crystal, symmetry, system, functional, remark, highest optical phonon frequency at Γ [cm-1], experimental value
Li4CuFeO4, P2/m, -, MACE-MPA-0 (machine-learned potential), without LO-TO splitting, 537, -
trigonal Lu₂O₃, P3̄m1, -, DFT-PBEsol, without LO-TO splitting, 546, Lu2O3 (Ia-3): highest zone-centre phonon 612 cm⁻¹ (Raman)
Ga7P4As3, R3, -, PET-MAD-S 1.6 (machine-learned potential), without LO-TO splitting, 359, -
monoclinic TiTaAg₂, P2/m, -, EAM (force field), without LO-TO splitting, 224, -
β-SnSe, Cmcm, +2% (010) biaxial strain, DFT (LDA), without LO-TO splitting, 173, -
zinc-blende SiGe, F4̄3m, at 1 GPa, PET-OMat-S (machine-learned potential), without LO-TO splitting, 404, "Si0.5Ge0.5 (diamond-type random alloy, Fd-3m): highest zone-centre phonon 490 cm⁻¹ (film, 300 K, Raman scattering)"
tetragonal CdHgSe₂, P4̄m2, -4.5% (001) biaxial strain, DFT-PBE, without LO-TO splitting, 170, -
rhombohedral K₂ClBr, R3̄m, -, PET-OMat-S (machine-learned potential), without LO-TO splitting, 139, -
tetragonal Ca₂ZnN₂, I4/mmm, -, DFT-PBEsol, without LO-TO splitting, 679, -
cubic MgZnAl₄Te₈, F4̄3m, -, MACE-MPA-0 (machine-learned potential), without LO-TO splitting, 295, -
NbP, I41md, -, DFT-PBEsol, without LO-TO splitting, 391, "highest zone-centre phonon 389.2 cm⁻¹ (non-centrosymmetric body-centred tetragonal (NbAs type), single crystal, 300 K, polarized micro-Raman)"
tetragonal Pt₂ZnAg, P4/mmm, -1% (001) biaxial strain, DFT-PBEsol, without LO-TO splitting, 211, -